First-principles data

| compound | symmetry | system | method | volume [Å³/atom] | observed |
|---|---|---|---|---|---|
| Cs2CaCl2I2 | No. 139 | +3% uniaxial strain along [100] | MACE-MPA-0 (machine-learned potential) | 43 | - |
| AgNCO | No. 11 | -4.5% uniaxial strain along [100] | rVV10 | 15 | unstrained AgNCO (P21/m): volume = 14.89 Å³/atom (diffraction) |